{"compound": "EuF3", "space_group": "Cmcm, orthorhombic", "method": "r²SCAN", "mean atomic volume [A^3/atom]": 12.7, "experiment": "EuF3 (Pnma): volume = 12.74 Å³/atom (diffraction)"}
{"compound": "Nd2AuSi3", "space_group": "Imm2, orthorhombic", "method": "r²SCAN", "mean atomic volume [A^3/atom]": 21.2}